First-principles data

HSE06 run on UAuC2 in P4/nmm (remark: doubtful) finished: cell volume per atom = 16.0 A^3/atom
SevenNet-l3i5 (machine-learned potential) run on V2Ta3Nb2C7 in R3m finished: cell volume per atom = 10.7 A^3/atom
optB88-vdW run on ZrNiGa in P-62m finished: cell volume per atom = 15.8 A^3/atom
mBEEF run on V5MoSi2 in P-4m2 finished: cell volume per atom = 13.0 A^3/atom
LAK run on Al2SnS in I-42d finished: cell volume per atom = 25.8 A^3/atom
PBEsol run on BaLaBS4 in C2/m finished: cell volume per atom = 23.5 A^3/atom
PBEsol run on Co4Pt5In in P4/mmm finished: cell volume per atom = 13.8 A^3/atom
PBEsol run on Sc4ZrFe5 in P4/mmm finished: cell volume per atom = 14.8 A^3/atom
PBEsol run on ZrSiS4 in I4_1/a finished: cell volume per atom = 18.4 A^3/atom
PBEsol run on TaCoPt2Al4 in P4/mmm finished: cell volume per atom = 14.2 A^3/atom
r2SCAN run on Mn2N in Pnnm, -1% biaxial strain in the (001) plane finished: cell volume per atom = 9.9 A^3/atom
PET-MAD-S 1.6 (machine-learned potential) run on MgIn2SnAs4 in Fmm2 finished: cell volume per atom = 28.1 A^3/atom
PBEsol run on AgAlPbS4 in C2 finished: cell volume per atom = 23.4 A^3/atom
PBEsol run on Zn2GeO4 in R-3, -3% uniaxial strain along [0001] finished: cell volume per atom = 13.1 A^3/atom [experimental value: unstrained Zn2GeO4 (R-3): volume 13.41 Å³/atom (diffraction)]
HISS run on MoAu5 in P-62m finished: cell volume per atom = 17.2 A^3/atom
MACE-MPA-0 (machine-learned potential) run on Co2Mn in I4/mcm finished: cell volume per atom = 11.2 A^3/atom
r2SCAN run on TiNb2Si3Ge3 in C2 finished: cell volume per atom = 15.2 A^3/atom
r2SCAN run on Pt2Si in P6_3/mmc finished: cell volume per atom = 15.0 A^3/atom [experimental value: Pt2Si (I4/mmm): volume 15.49 Å³/atom (diffraction)]
SevenNet-l3i5+D3(BJ) (machine-learned potential) run on CO2 in P4_2/mnm, at p = 2 GPa finished: cell volume per atom = 12.5 A^3/atom [experimental value: CO2 (Pa-3) at ambient pressure: volume 14.82 Å³/atom (150 K, diffraction)]
BEEF-vdW run on Hf5Ag3 in P4/mmm finished: cell volume per atom = 20.7 A^3/atom
HSE06 run on K2NaLaF6 in I4/m, -1.5% biaxial strain in the (001) plane finished: cell volume per atom = 17.8 A^3/atom
r2SCAN run on GaAl2N2As in P3m1, under biaxial strain of -0.75% in the (10-10) plane finished: cell volume per atom = 13.8 A^3/atom
r2SCAN run on Sc2InGa2N5 in P-1 finished: cell volume per atom = 11.0 A^3/atom
MACE-MPA-0 (machine-learned potential) run on Cd2EuSb2 in P-3m1 finished: cell volume per atom = 30.2 A^3/atom